Crystal	Functional	Atomic volume [A^3/atom]	experiment
beta-Yb$_2$Si$_2$O$_7$	r2SCAN meta-GGA	12.7	volume 12.62 Å³/atom (diffraction)